r²SCAN+rVV10 run on La2Mg7 intermetallic in R-3m, no. 166 finished: volume per atom = 26.8 Å³/atom
r²SCAN+rVV10 run on magnesium zinc arsenide (MgZn2As2) in P-3m1, no. 164 finished: computed electronic band gap = 0.49 eV
r²SCAN+rVV10 run on Ca3Ni2Ga9 intermetallic in Immm, no. 71, (011)-oriented surface, treated as non-magnetic finished: γ_surf = 1.20 J m-2
r²SCAN run on FeNb3Se6 in P6322, (0001) surface finished: H adsorption energy (r2SCAN) = -0.06 eV, E_ads of OH (r2SCAN) = -0.936 eV, ΔE(H*) − ΔE(OH*) computed with r2SCAN = 0.88 eV
r²SCANh run on HgCd3Te4 in P-43m finished: magnetization M = 0.00 Bohr magnetons per atom
the study of adsorption in HSE06 (starting from r²SCAN's structures) run on F4KOV in P21/c, no. 14, (010)-oriented surface finished: CO adsorption energy (HSE06) = -0.11 eV
r²SCAN run on Ta2MnFe3 intermetallic in P63/mmc, no. 194 finished: modulus of rigidity = 103 GPa, Young's modulus = 260 GPa
r²SCAN run on CsLu2CuSe4 in Cmcm finished: compression modulus = 51 GPa
r²SCAN+rVV10 run on barium zirconium sulfide (Ba2ZrS4) in I4/mmm, no. 139, (100)-oriented surface finished: γ_surf = 0.64 J m-2
r²SCAN run on CuBe4Al intermetallic in F-43m, no. 216, (311)-oriented surface finished: γ_surf = 1.74 J m-2
r²SCAN run on gadolinium oxycarbonate in Cmcm, no. 63, (100)-oriented surface finished: γ_surf = 0.74 J m-2
r²SCAN run on TbTh31 intermetallic in Pm-3m, no. 221 finished: enthalpy of formation = 0.01 eV/atom
r²SCAN+rVV10 run on rubidium erbium telluride (RbErTe2) in R-3m, no. 166 (remark: 4f moments left out) finished: magnetization M = 0.00 Bohr magnetons per atom
r²SCAN+rVV10 run on aluminum selenide (Al5Se8) in F-43m, no. 216, (100)-oriented surface finished: γ_surf = 0.24 J m-2
r²SCAN run on L21 Co2FeSn finished: volume per atom = 13.2 Å³/atom
r²SCAN, without spin-orbit coupling, over all directions run on Ag8Ge4TeSe4S7 in P1 finished: CBM effective mass = 0.16 m_0
r²SCAN+U run on lanthanum manganese titanium oxide (La2MnTiO6) in P21/c, no. 14, neutral titanium vacancy finished: total magnetic moment difference (cell with one vacancy minus perfect cell) = 0.00 μB
r²SCAN+rVV10 run on BiCl2NdO2 in P4/nmm, no. 129 finished: mean specific surface energy of the Wulff polyhedron = 0.48 J m-2, surface area fraction of the dominant form on the equilibrium crystal shape = 64 %, flatness of the minimum-surface-energy crystal shape = 3.42, crystal elongation from the Wulff construction = 1, equilibrium morphology sphericity = 0.71, formation energy of a 5 nm nanoparticle = -2.377 eV/atom
r²SCAN run on Nb18CrGa11 intermetallic in C2, no. 5 finished: modulus of rigidity = 102 GPa, Young's modulus = 255 GPa
r²SCAN run on Pd8Bi2Sb in C2/m finished: volume per atom = 17.5 Å³/atom
r²SCAN run on Zr4CN in I41md finished: mass per unit volume = 6.49 g/cm3, formation energy with respect to competing phases = 33 meV atom⁻¹, cohesive energy (E_coh) = 6.89 eV/atom, DOS at the Fermi level = 0.62 per eV per atom
r²SCAN run on samarium nickel phosphide (SmNi2P2) in I4/mmm, no. 139 finished: mass per unit volume = 7.62 g/cm3, formation energy with respect to competing phases = -16 meV atom⁻¹, DOS at the Fermi level = 0.33 per eV per atom
r²SCANh run on Hf8NO32Sn7 in Fmmm, no. 69 finished: largest atom-resolved magnetic moment = 0.15 μB, magnetization = 0.02 T
r²SCAN run on Mg5NbRh6 intermetallic in P-3m1, no. 164, (10-11)-oriented surface finished: γ_surf = 1.94 J m-2
r²SCAN run on cesium copper telluride (CsCu3Te3) in Pm-3n, no. 223 finished: magnetization M = 0.00 Bohr magnetons per atom
RPBE run on wadsleyite (Mg2SiO4) in Imma, compare: structure finished: V_RPBE = 10.23 Å³/atom, ΔEf (RPBE) = -2.576 eV/atom; vs observed: volume 9.61 Å³/atom (diffraction), formation enthalpy -2139 kJ/mol (wadsleyite, 298 K)
r²SCANh run on Zr3GeMo8O32 in C2, no spin finished: mass per unit volume = 4.81 g/cm3
HSE run on yttrium niobium oxide (Y3NbO7) in C2221, no. 20 finished: magnetization M = 0.00 Bohr magnetons per atom
GGA-PBEsol run on barium aluminum germanide (Ba2AlGe2) in C2/m, no. 12, (10-1)-oriented surface (remark: perhaps lowered by a distortion) finished: γ_surf = 0.49 J m-2
r²SCAN run on YRh3In2 in P-3m1 finished: mass per unit volume = 9.94 g/cm3, formation energy with respect to competing phases = 11 meV atom⁻¹, cohesive energy (E_coh) = 4.92 eV/atom, DOS at the Fermi level = 0.30 per eV per atom
r²SCAN run on SbSc4Te3 in I4/mmm, no. 139 finished: compression modulus = 67 GPa
r²SCANh run on Ge2Te3 in P-31m finished: computed electronic band gap = 0.00 eV